Calculated properties

[transition-state theory on HSE06-D3(BJ)//r2SCAN+rVV10] clean Si(001)-2x1, reaction GeH3SiH3(g) → GeH3* + SiH3* (dissociative adsorption; the two halves go to opposite ends of two neighbouring dimers) at whichever two nearby dimer atoms give the lowest path (bare Si and bare Si), surface cell area 2.36 nm² (remark: r2SCAN+rVV10 missed its lab check on barriers; other bonds change too): log10 of the rate constant of crossing the barrier in s⁻¹ (from the adsorbed state, 800 °C) = 10.2, log10 of the rate constant of crossing the barrier in s⁻¹ (from the adsorbed state, 1000 °C) = 10.6
[r2SCAN ΔSCF on r2SCAN+rVV10 geometries] bare (110) face of NiAl, I atom (bonded to 2 Ni and Al of the surface; one of 3 alike) of reacted SiI4 (split into Si (on Al and Ni) and 4 × I (on Al and Ni)), 1.08 nm⁻² coverage (remark: its lab check passed, but had no case like this; other products may be lower): core-level I 3d5/2 binding energy (from the Fermi level, calibrated to one measured line) = 619.92 eV
[PBEsol] Heusler LuNi2Sn (Fm-3m): lattice constant a = 6.307 Å; vs measured: a = 6.345 Å (diffraction)
[ωB97M(2)//PBE0-D3(BJ)] gas-phase reaction GaCl3(py) → GaCl3 + pyridine, py: pyridine (remark: this method missed its lab check): bond dissociation enthalpy at 298 K = 147.5 kJ/mol
[ωB97M-V//PBE0-D3(BJ)] the gas-phase reaction AsMe2(OtBu) → AsMe2 + OtBu (remark: not checked against measurements): bond dissociation enthalpy at 298 K = 301.7 kJ/mol, Gibbs energy of reaction at 298 K and 1 bar = 248 kJ/mol, Gibbs energy of reaction at 500 K and 1 bar = 210 kJ/mol, Gibbs energy of reaction at 700 K and 1 bar = 172 kJ/mol
[HSE06 + transition-state theory with r2SCAN prefactors] O vacancy in a-InGaZnO4 (quench rate 270 K/ps), independent structural model 8 with 168 atoms (remark: a learned potential made the glass; not checked against measurements; corrected for the glass's own relaxation): log10 of the defect's diffusivity in cm²/s (charge +2, at 100 °C) = -19.4, log10 of the defect's diffusivity in cm²/s (charge +2, at 200 °C) = -15.7, log10 of the defect's diffusivity in cm²/s (charge +2, at 300 °C) = -13.3, log10 of the defect's diffusivity in cm²/s (charge +2, at 400 °C) = -11.6
[transition-state theory on rev-vdW-DF2//r2SCAN+rVV10] clean Cu(111) surface, reaction Ru(EtCp)2 → C14H17Ru* + H* (by C-H scission; Ru(EtCp)2 = bis(ethylcyclopentadienyl)ruthenium) at a full inhibitor layer of benzenethiol (bound by PhSH → C6H5S* + ½ H2; 5.4 per nm²), less one molecule per cell,, cell footprint 1.48 nm², gas pressure set to 10 Pa (remark: not checked against measurements; an unconfirmed saddle; assumes that the H is carried off; the inhibitors move aside, over an unknown barrier; with estimated vibrations): log10 of the net rate per site in s⁻¹, ignoring competing reactions (150 °C) = -28.1, log10 of the net rate per site in s⁻¹, ignoring competing reactions (250 °C) = -22.8, log10 of the net rate per site in s⁻¹, ignoring competing reactions (350 °C) = -19.2
[HSE06 (relaxed in HSE06)] O vacancy that has trapped two H in amorphous In–Zn oxide of composition In:Zn = 2:1, averaged over sites, Fermi level at EC, chemical potentials from ½O2 and ½H2 (remark: a learned potential made the glass; not checked against measurements): formation energy (charge +2) = 1.39 eV, formation energy (charge 0) = 3.38 eV
[PBE0-D3(BJ)//ωB97X-D3(BJ)] gas-phase reaction Ru(EtCp)2 + C6H5OH → Ru(OC6H5)(EtCp) + EtCpH, second reactant: a molecular model of a phenolic hydroxyl; surface modeled: an oxidised carbon mask, or a resist; EtCpH: 1-ethylcyclopentadiene (remark: not checked against measurements; the saddle lies below the separated products): activation enthalpy at 298 K (from separated reactants, singlet path) = 174.7 kJ/mol
[a collision-limit estimate on ωB97M-V//PBE0-D3(BJ)] the gas-phase reaction CuCl(C2Me2) → CuCl + butyne, C2Me2: 2-butyne, butyne: 2-butyne (remark: not checked against measurements; unsure, as CCSD(T) disagrees): log10 of an upper bound on the high-pressure rate constant in s⁻¹ (200 °C) = -0.5, log10 of an upper bound on the high-pressure rate constant in s⁻¹ (300 °C) = 2.6, log10 of an upper bound on the high-pressure rate constant in s⁻¹ (400 °C) = 4.7
[HSE06] monoclinic HfO2 (P21/c), Ni on Hf's site, in its lowest form at each charge (remark: the spin is unsure; the supercell may bias an open shell's anisotropy; not checked against measurements): slope of the formation energy with tensile biaxial strain in the (001) plane (charge 0) = 100 meV/%, slope of the formation energy with tensile strain under uniaxial stress along [100] (charge 0) = -2 meV/%
[r2SCAN] bixbyite In2O3 (Ia-3), vacancy of In, on the In site with 6 O neighbours at a mean 2.19 Å, net spin 3 μB at charge +2 and 2 μB at charge +1 (remark: the same atoms are lower as another defect; the spin is unsure; one charge would lose its carrier to a band; from an extrapolated curve; such values missed their lab check): relaxation energy (charge +2, from the geometry of charge +1) = 0.35 eV, Huang Rhys factor (charge +2, from the geometry of charge +1) = 10
[ωB97M-V//ωB97X-D3(BJ)] bond scission in a free AlCl2(OSiH3) molecule to form AlCl2 and SiH3O (remark: not checked against measurements): bond dissociation energy at 0 K = 5.71 eV
[RPBE//rev-vdW-DF2] IrH(CO)3 adsorbed on Al/Ir-terminated IrAl(110) (remark: the same calculation in rev-vdW-DF2 missed its lab check; some starts fell apart, so it may be short-lived): formation energy (against Ir(s), CH4(g), H2O(g) and H2(g)) = 4.58 eV
[r2SCAN+rVV10] Ca-doped BaTiO3 perovskite (6 Ca replacing Ba per 8 f.u.), stress-free crystal modeled by one SQS with P42mc symmetry, pseudocubic lattice constants a ≤ b ≤ c (remark: this method missed its lab check; the perovskite cell's tilts and polarity may come from its cation order; the cell is polar, so this may be a frozen ferroelectric's response): soft-mode frequency along a = 82 cm-1, soft-mode frequency along b = 82 cm-1, soft-mode frequency along c = 96 cm-1, soft-mode share of the ionic permittivity along a = 0.71, soft-mode share of the ionic permittivity along b = 0.71, soft-mode share of the ionic permittivity along c = 0.24
[r2SCAN on HSE06 geometries] alpha-quartz SiO2, F–As defect pair (F_{O}–As_{Si}), charge +1, spin 1/2, about C1 symmetry, nucleus: F with 1 Si at 1.58 Å, part of the defect, 2.97 Å from the atom with the most spin (remark: this charge is never the stable one): net spin on the atom (in its Voronoi cell) = 0.001 electrons